DFT-r2SCAN predicts that an orthorhombic BaSi2(010) slab (outermost layer Si, subsurface Ba2Si2, from the bulk band edges) has an E_vac − E_CBM of 2.9 eV. Measurements on BaSi2 (Pnma) find an electron affinity of 3.2 eV (film).
DFT-HSE06 gives a tetragonal ordered Mg0.25Zn0.75S(110) slab in I-42m (outermost layer Zn2S2, subsurface MgZnS2, from the bulk band edges) an E_vac − E_CBM of 3.5 eV.
DFT-r2SCAN predicts that the (100) surface of CaWO4 in I41/amd (ending in O over CaWO2, from the bulk band edges) has an E_vac − E_CBM of 3.3 eV.
DFT-HSE06 gives a triclinic CaCrP2O7(101) slab in P-1 (outermost layer a half layer of O, subsurface Cr, from the bulk band edges) an E_vac − E_CBM of 2.0 eV.